Cu₅Ta (No. 189) / r²SCAN / near-Fermi-level density of states (DOS, window half-width ≈ 0.2 eV) 0.398 states/eV per atom / direction-averaged ωp 4.321 eV / intraband plasma frequency ωp (E ∥ ab) 4.584 eV / intraband plasma energy for polarisation parallel to the c axis 3.741 eV / mean ρ0 × λ over crystal directions 13.96 10⁻¹⁶ Ω m² / basal-plane ρλ 12.08 10⁻¹⁶ Ω m²
Hg₃Mg₂Se₃Te₃Zn (No. 8) / mTASK / computed band gap Eg 1.22 eV
GePd₃Sr₂ (No. 166) / GGA-PBEsol / lowest Γ-point phonon frequency excluding acoustic modes (imaginary reported as negative) 86.43 cm-1
BaBr₆KRbSr (No. 146) / GGA-PBEsol / effective mass of electrons 0.38 m_0
AlB2-type B₂Mo / GGA-PBEsol / near-Fermi-level density of states (DOS, window half-width ≈ 0.2 eV) 0.488 states/eV per atom / mean Fermi speed 6.439 10⁵ m/s
ZrCoNiSi2 (I-4m2), +1% uniaxial strain along [001] / HSE / near-Fermi-level density of states (DOS, window half-width ≈ 0.2 eV) 0.242 states/eV per atom / spin polarisation of the electronic states near the Fermi level 16.25 % / largest local magnetic moment (spin contribution) 1.523 Bohr magnetons / strain-induced change in total energy 0.882 meV/atom / uniaxial stress σ (positive in tension) 2.135 GPa
Pd₆SbSc (No. 123) / PET-OMAD-S (machine-learned potential) / E_form -0.66 eV per atom
Cl₂SSr₂ (No. 164) / rev-vdW-DF2 (remark: without LO-TO splitting) / highest optical phonon frequency at Γ 225 cm-1
O₆Ra₂SrW (No. 12) / r²SCAN / crystal density 8.300 g cm⁻³ / mean NN distance 2.163 angstrom / cell parameter a 10.63 angstrom / lattice constant b 6.128 angstrom / cell length c 6.174 angstrom / β (conventional cell) 125.4 deg
Al₂SiZr (No. 139) / GGA-PBEsol (remark: without LO-TO splitting) / highest optical phonon frequency at Γ 337 cm-1
PbS₂Sn (No. 6) / HSE / computed band gap Eg 1.00 eV; vs measured: PbS2Sn (Pnma): optical gap = 1.05 eV
AlLuMgO₄ (No. 74), -1% uniaxial strain along [010] / PET-MAD-S 1.6 (machine-learned potential) / strain-induced change in total energy 0.741 meV/atom / uniaxial stress σ (positive in tension) -2.057 GPa
AlAs₃In₃P (No. 160) / GGA-PBEsol (remark: doubtful) / c-axis component of the lattice thermal conductivity tensor at 300 K 10.44 W m⁻¹ K⁻¹
Cl₃FPRb (No. 1) / GGA-PBEsol / lowest Γ-point phonon frequency excluding acoustic modes (imaginary reported as negative) 37.61 cm-1 / one-third of the trace of the high-frequency dielectric tensor 2.661 / polarization-averaged long-wavelength refractive index 1.631
GaInLi₂Se₄ (No. 82), at 3 GPa / r²SCAN (remark: without LO-TO splitting) / highest optical phonon frequency at Γ 412 cm-1
Co₂Ge₂Y (No. 139), +3% biaxial strain in the (001) plane, other dimensions held / LDA / computed band gap Eg 0.00 eV
NiPt₃Si₈ (No. 221) / r²SCAN / near-Fermi-level density of states (DOS, window half-width ≈ 0.4 eV) 0.278 states/eV per atom / Γ-point frequency of the computational cell's topmost phonon branch 416.2 cm-1
CoSnCl4F2 (P-1) / r²SCAN (remark: doubtful) / hole effective mass mh* harmonically averaged over directions 6.442 m_0
As₄Ba₂Mg₂Sr (No. 12) / GAM / Γ-point frequency of the computational cell's topmost phonon branch 245.0 cm-1 / mixing enthalpy with respect to C2/m Ba₃Mg₂As₄ and C2/m Sr₃Mg₂As₄ -12.39 meV/atom
Cd₄MgSSe₄ (No. 44) / HSE / computed minimum vertical band gap 1.872 eV
O₃ScY (No. 62) / GGA-PBEsol / E_form -3.64 eV per atom
AlSb, -1% biaxial strain in the (111) plane / r²SCAN / computed band gap Eg 1.41 eV; vs measured: unstrained AlSb (F-43m): band gap = 1.6 eV
C₃V₂W₂ (No. 44) / r²SCAN / crystal density 11.23 g cm⁻³ / mean NN distance 2.034 angstrom / cell parameter a 4.208 angstrom / lattice constant b 4.247 angstrom / cell length c 8.369 angstrom / avg. 1NN shell distance (V site) 2.082 angstrom
HfS₅SeSn₂ (No. 8), -4.5% uniaxial strain along [001] / PET-MAD-S 1.6+D3(BJ) (machine-learned potential) (remark: without LO-TO splitting) / highest optical phonon frequency at Γ 341 cm-1